Simulation summary

Measurements on Eu2O3 (C2/m) find a formation enthalpy of -1651 kJ/mol (powder, 298 K, solution and combustion calorimetry). At the r²SCAN level, dieuropium trioxide (Eu2O3) (space group C2/m, No. 12) shows a ΔH_f of -3.1 eV per atom.
At the r²SCAN level, Zr2AuZn3 (space group Fmmm, No. 69) shows a ΔH_f of -0.4 eV per atom.
At the r2SCAN+U+rVV10 level, KNiBr4 (space group P-1, No. 2) shows a ΔH_f of -0.9 eV per atom.
According to r²SCAN, Pb6AmF15 (space group R3m, No. 160) has a ΔH_f of -2.8 eV per atom.
At the r²SCAN level, CaHf7O15 (space group P-1) shows a ΔH_f of -3.7 eV per atom.
According to r²SCAN, YIrIn (space group P-62m, No. 189) has a ΔH_f of -0.8 eV per atom.
At the r²SCAN level, Sc6Mg5Zn (space group Cmmm, No. 65) shows a ΔH_f of -0.1 eV per atom.
At the r²SCAN level, K3Li2RhF9 (space group P-3m1) shows a ΔH_f of -2.7 eV per atom.